Computed values

compound, symmetry, experiment, functional, remark, result
SrMn2As2, I4/mmm, -, r2SCAN, -, magnetic moment 0.0 μB per atom
Na3P, Fm-3m, "Na3P (P63/mmc): volume = 23.32 Å³/atom (165 K, diffraction)", LAK, -, volume 20 Å³ per atom
Sb2(SO4)3, C2, Sb2(SO4)3 (P21/c): formation enthalpy = -2402.5 kJ/mol (298 K), r2SCAN+rVV10, -, formation energy -1.4 eV per atom
MoCl2, C2/m, MoCl2 (amorphous): formation enthalpy = -288 kJ/mol (298 K), r2SCAN+D4, -, formation energy -1.1 eV per atom
Cr4MnCoC2, Pmn21, -, PBE, -, calculated band gap 0.0 eV
LuNi4In, F-43m, -, r2SCAN, -, density 10.51 g/cm³; energy above competing phases -45 meV/atom; cohesive energy 4.61 eV/atom; states at Fermi level 0.77 per eV per atom
SrCu2SnSe4, Ama2, -, r2SCAN, -, shear modulus 22 GPa; Young's modulus 57 GPa
Tl2PtBr4, P4/mmm, -, r2SCAN+rVV10, -, calculated band gap 1.1 eV
K2PdBr3Cl, Amm2, -, r2SCAN+rVV10, -, volume 31 Å³ per atom
Ra2SiS4, P21/m, -, r2SCANh, -, calculated band gap 4.4 eV
Ca2GeSiN4, Cm, -, HSE06, -, formation energy -0.9 eV per atom
TlBa2O3Br, P-6m2, -, HSE06, -, calculated band gap 2.6 eV
Zr3I5Cl, P21/m, -, r2SCAN+rVV10, -, calculated band gap 0.0 eV
KNa2Ag2F5, R3m, -, r2SCAN+U, -, magnetic moment 0.0 μB per atom
Ag2Cr3(P2S6)S4, C2, -, r2SCAN+rVV10, -, formation energy -0.5 eV per atom
LaNi4Cu, P6/mmm, -, r2SCAN, the magnetic order is undecided, magnetic moment 0.2 μB per atom